trigonal ordered ZnS0.5Se0.5 (#156), -0.8% (0001) biaxial strain / HSE06@PBE / calculated band gap 2.64 eV
MgZnO2 (P4/mmm), +1.6% biaxial strain in the (110) plane / HSE / calculated band gap 3.31 eV; vs observed: Mg0.5Zn0.5O (alloy): band gap = 4.5 eV (film)
rock-salt BaS, +1.5% (111) biaxial strain / GLLB-SC / calculated band gap 4.53 eV; vs observed: unstrained BaS (Fm-3m): band gap = 4.0 eV
tetragonal InCu (#129) / r²SCAN / calculated band gap 0.00 eV
cubic Sc3PbSe4 (#221) / GGA-PBEsol / calculated band gap 0.00 eV
rhombohedral SrHgO2 (#166) / GGA-PBE / calculated band gap 2.14 eV
wurtzite BP (P63mc), at 8 GPa / HSE06@PBE / calculated band gap 1.46 eV; vs observed: BP (F-43m) at ambient pressure: band gap = 2.0 eV (298 K)
tetragonal BeZnS2 (#115) / LDA / calculated band gap 2.83 eV
KCl / PBE0@PBE / calculated band gap 7.33 eV; vs observed: band gap = 8.2 eV
3C-AlN / PBE0@PBE / calculated band gap 5.22 eV; vs observed: band gap = 5.34 eV (zinc blende, indirect)
trigonal LiTiSe2 (#164), at the lattice parameters of LiTiS2 / GGA-PBE / calculated band gap 0.00 eV
tetragonal GaAl2N3 (#119) / GGA-PBE / calculated band gap 3.11 eV; vs observed: GaAl2N3 (alloy, P63mc): band gap = 4.87 eV (film, optical transmittance and reflectance)
tetragonal Ga2AlBN4 (#111) / GGA-PBE / calculated band gap 3.02 eV
cubic TlCl (#225) / GW (G₀W₀@PBE) / calculated band gap 3.96 eV; vs observed: TlCl (CsCl structure, Pm-3m): band gap = 3.25 eV (4.2 K, indirect, X6+ to R6-)
trigonal AgCuTi (#156) / optB88-vdW / calculated band gap 0.00 eV
trigonal ScAl2N3 (#156), at the lattice parameters of GaAl2N3 / GW (G₀W₀@PBE) / calculated band gap 4.02 eV
trigonal Rb2PtC2 (#164) / MS2 / calculated band gap 1.14 eV
rock-salt LiBr (Fm-3m), at 5 GPa / GW (G₀W₀@PBE) / calculated band gap 7.71 eV; vs observed: LiBr (NaCl structure, Fm-3m) at ambient pressure: band gap = 7.6 eV
alpha-GeTe (#160), [1-100] axis strained uniaxially by -3% / PBEsol0 / calculated band gap 0.96 eV; vs observed: unstrained GeTe (R3m): optical gap = 0.8 eV (crystalline, approximate absorption edge, probably Burstein-shifted above the true gap)
cubic BAs, +3% (001) biaxial strain, out-of-plane dimension fixed / SCAN / calculated band gap 1.03 eV; vs observed: unstrained BAs (cubic, F-43m): band gap = 1.81 eV
hexagonal ordered Si0.5Ge0.5 (#187), +2.4% (0001) biaxial strain / GW (G₀W₀@PBE) / calculated band gap 0.61 eV; vs observed: Si0.5Ge0.5 (alloy, amorphous): optical gap = 1.45 eV (film, hydrogenated a-Si,Ge:H, about 50 at.% Ge, glow discharge, Tauc plot)
M'-YTaO4 / rSCAN / calculated band gap 4.49 eV; vs observed: optical gap = 5.1 eV (at an unstated temperature, from absorption and luminescence, on a powder)
B1 MgSe, at a pressure of 4.5 GPa / HSE / calculated band gap 2.81 eV; vs observed: MgSe (zinc blende, F-43m) at ambient pressure: band gap = 4.05 eV (300 K)
tetragonal perovskite PbTiO3, +2% (001) biaxial strain / GGA-PBEsol / calculated band gap 1.67 eV